DFT results

Compound & Space group & observed & Method & Remark & Result \\
\hline
beta-Li2TiO3 & C2/c, monoclinic & - & DFT (r2SCAN) & - & K_0 119 GPa \\
rhombohedral TaSCl & R3m, rhombohedral & - & rev-vdW-DF2 & - & volume per atom 20.4 Å3/atom \\
cubic KNiCrF6 & F-43m, cubic & - & r2SCAN+U & - & heat of formation -2.83 eV atom⁻¹ \\
CaCO3 & P21/m & CaCO3 (R-3c): volume 12.26 Å³/atom (diffraction) & DFT (r2SCAN) & - & volume per atom 11.6 Å3/atom \\
triclinic Cu2GeSe3 & P1, triclinic & - & DFT (r2SCAN) & - & net spin moment 0.00 μ_B/atom \\
cubic LuHO & F-43m, cubic & - & hybrid DFT (HSE06) & - & theoretical energy gap 5.04 eV \\
LaPd2Bi2 & P4/nmm & - & DFT (r2SCAN) & - & density 10.26 g/cc; energy relative to competing phases 73 meV atom⁻¹; E_coh 4.05 eV atom⁻¹; DOS at the Fermi level 0.44 per eV per atom \\
zincblende MgSe & - & - & the RPA on the volume (on PBEsol's orbitals) & - & RPA equilibrium volume 26.09 Å3/atom \\
SrMgVN3 & P21 & - & DFT (r2SCAN) & - & theoretical min. direct gap 2.38 eV \\
tetragonal ZnCo3Fe8O16 & P-4m2, tetragonal & - & r2SCAN+U & - & volume per atom 10.8 Å3/atom \\
KBaIr2Ge6 & P4mm & - & DFT (r2SCAN) & - & density 7.90 g/cc; energy relative to competing phases 60 meV atom⁻¹; E_coh 4.40 eV atom⁻¹; DOS at the Fermi level 0.45 per eV per atom \\
orthorhombic TiOBr & Pmmn, orthorhombic & volume 18.77 Å³/atom (diffraction) & DFT (r2SCAN) & - & volume per atom 19.4 Å3/atom \\
rhombohedral K4BeP2 & R-3m, rhombohedral & - & hybrid DFT (HSE06) & - & theoretical energy gap 1.82 eV \\
rhombohedral TlCuTa2S4 & R3m, rhombohedral & - & r2SCAN+rVV10 & - & net spin moment 0.00 μ_B/atom \\
tetragonal NdVO4 & I41/amd, tetragonal & optical gap 3.72 eV (zircon, single crystal, 298 K, direct, optical absorption) & r2SCANh & 4f levels left out & theoretical min. direct gap 4.29 eV \\
monoclinic P4S3I2 & P21/m, monoclinic & - & r2SCAN+D4 & - & net spin moment 0.00 μ_B/atom \\
rhombohedral K4NbSb3O12 & R-3m, rhombohedral & - & DFT (r2SCAN) & - & volume per atom 14.6 Å3/atom \\
cubic ScAlAc2O6 & Fm-3m, cubic & - & DFT (PBE) & - & density 8.10 g/cc; energy relative to competing phases 30 meV atom⁻¹; E_coh 6.72 eV atom⁻¹ \\
tetragonal Y2RuPd3Si4 & P-4m2, tetragonal & - & DFT (r2SCAN) & - & modulus of rigidity (G) 78.2 GPa; modulus of elasticity in tension 200 GPa \\
triclinic Ba2Al6S11 & P1, triclinic & - & DFT (r2SCAN) & - & heat of formation -1.57 eV atom⁻¹ \\
monoclinic FeAs2O7 & C2, monoclinic & - & r2SCAN+U & - & volume per atom 12.2 Å3/atom \\
tetragonal PaSb2 & P4/nmm, tetragonal & - & DFT (r2SCAN) & - & volume per atom 27.6 Å3/atom \\
monoclinic Ga2CrS2Cl2 & Cm, monoclinic & - & DFT (r2SCAN) & - & volume per atom 22.9 Å3/atom \\
tetragonal NiMnTeO6 & P42nm, tetragonal & - & hybrid DFT (HSE06) & - & theoretical min. direct gap 1.94 eV; density 6.12 g/cc \\
monoclinic Cd3Mn2O5 & C2/m, monoclinic & - & r2SCAN+U & - & heat of formation -1.56 eV atom⁻¹ \\
trigonal Au4AlSn5 & P3m1, trigonal & - & DFT (r2SCAN) & - & volume per atom 23.3 Å3/atom \\
monoclinic Cs2CoO3 & C2/m, monoclinic & - & DFT (r2SCAN) & - & density 4.72 g/cc; energy relative to competing phases 33 meV atom⁻¹; E_coh 3.87 eV atom⁻¹ \\
tetragonal Zr2Zn & I4/mmm, tetragonal & - & the RPA on formation and cohesion (on PBE's orbitals) & - & RPA cohesive energy 4.46 eV atom⁻¹; random-phase-approximation (RPA) formation energy -0.19 eV atom⁻¹ \\
orthorhombic EuBeH4 & Cmcm, orthorhombic & - & DFT (PBE) & - & volume per atom 10.9 Å3/atom \\
orthorhombic PbGeO4 & Cmmm, orthorhombic & - & DFT (r2SCAN) & - & heat of formation -1.29 eV atom⁻¹ \\
CaMn2Ge2 & I4/mmm & - & DFT (r2SCAN) & - & net spin moment 0.00 μ_B/atom \\
cristobalite-like BPO4 & - & - & r2SCAN+rVV10 & - & theoretical min. direct gap 8.53 eV \\